Co₁₂Nd₂P₇ (P6̄, #174) was studied in r2SCAN, where its average volume per atom equals 12.2 A^3/atom.

Within r²SCAN+rVV10, CH4I (Ama2) is found to have an average volume per atom of 13.0 A^3/atom.

Within r2SCAN, BaPt₄Zn₆ (P6̄m2, #187) is found to have an average volume per atom of 17.5 A^3/atom.

PbSe₂Ta (P6̄m2, #187) was studied in r2SCAN, where its average volume per atom equals 23.4 A^3/atom. Measurements on it find a volume of 23.96 Å³/atom (diffraction).

Within r²SCAN+U, Ba₂O₆PdPu (R3̄, #148) is found to have an average volume per atom of 14.8 A^3/atom.

Ba₂CuO₆Pu (I4/m, #87) was studied in r2SCAN, where its average volume per atom equals 14.5 A^3/atom.

CsAu2F7 (C2/c) was studied in r2SCAN, where its average volume per atom equals 18.9 A^3/atom.

BrClO₂Sr₂Zn (I4mm, #107) was studied in r2SCAN, where its average volume per atom equals 19.2 A^3/atom.